Q: What does HSE06 hybrid DFT give for AgAu6In [P-6m2]?
A: The calculated energy band gap is 0.0 eV.

Q: What does MS-B86bl give for CdHfPd2 [#225] (remark: doubtful: it includes the strain energy of another functional's geometry)?
A: The enthalpy of formation is -0.6 eV per atom.

Q: What does r2SCAN+rVV10 give for MgMnW2O8 [P-1] (2 + 2 superlattice) (remark: not the ground state)?
A: The maximum atom-resolved spin moment is 4.233 μ_B.

Task: estimate the HISS result for CsAlAsH [P3m1] (remark: doubtful).
Answer: electron effective mass m* 0.42 m0

Q: What does MACE-MPA-0 (machine-learned potential) give for LiAuP2 [#9]?
A: The volume per atom is 18 Å3/atom.

Task: estimate the DFT (PBEsol) result for MnP-type RhGe.
Answer: enthalpy of formation -0.6 eV per atom
In experiments on it, the formation enthalpy is -113.8 kJ/mol, or -0.5897 eV/atom (direct synthesis calorimetry).

Task: estimate the r2SCAN+D3(BJ) result for 2H-NbS2.
Answer: N(E) within ~0.4 eV of E_F 0.689 states/eV per atom

Q: What does SevenNet-0 (machine-learned potential) give for YGaSiGe [#123] (1/1 superlattice)?
A: The enthalpy of formation is -0.4 eV per atom.